Computed values

With AM05+SOC, we obtain for UWB4 (space group No. 65) a largest spin moment on one atom of 0.325 μB and a largest orbital moment on one atom, in size of 0.439 μB. With WC, we obtain for Tl2MnSnTe4 (space group I-42m) a largest spin moment on one atom of 4.103 μB. With r2SCAN+rVV10, we obtain for Mn2Cl2BrI (space group No. 8) (parallel spins) a largest spin moment on one atom of 4.536 μB. With HSE06+D3, we obtain for C12H12Br2Cl2CuN2 (space group No. 2) a largest spin moment on one atom of 0.585 μB. With PBEsol+SOC, we obtain for Cs2MnFeC6N6 (space group No. 225) a largest spin moment on one atom of 4.411 μB and a largest orbital moment on one atom, in size of 0.002 μB. Calculations on MnPdSeS3 (space group No. 8) with r2SCAN+rVV10 yield a largest spin moment on one atom of 3.110 μB. Calculations on PbVO3 (space group P21/m) (spins ferromagnetic) with WC yield a largest spin moment on one atom of 0.957 μB. With HSE06, we obtain for CaLa2RhO6 (space group R-3) (-1.5% biaxial strain in the (0001) plane) a largest spin moment on one atom of 0.745 μB. Calculations on Rb2LiCrI6 (space group P-3m1) with PBEsol+SOC yield a largest spin moment on one atom of 3.023 μB and a largest orbital moment on one atom, in size of 0.078 μB. With SOGGA11, we obtain for Mg2MnN3 (space group No. 2) (-3% [001] uniaxial strain) a largest spin moment on one atom of 0.857 μB. Calculations on Cr4GeC2As (space group P-6m2) with PBEsol (remark: doubtful: the cells may be in different spin or electronic states, so their differences needn't come from the stated change) yield a largest spin moment on one atom of 0.448 μB. Calculations on Mn2O3 (space group R-3) (-2% biaxial strain in the (0001) plane) with PBEsol yield a largest spin moment on one atom of 4.599 μB, an energy relative to the unstrained cell of 6.716 meV/atom and a mean in-plane stress, positive in tension of -5.647 GPa. Experimentally, unstrained Mn2O3 (Pbca) has an ordered moment of 3.1 μB (for Mn, 2 K, neutron powder diffraction).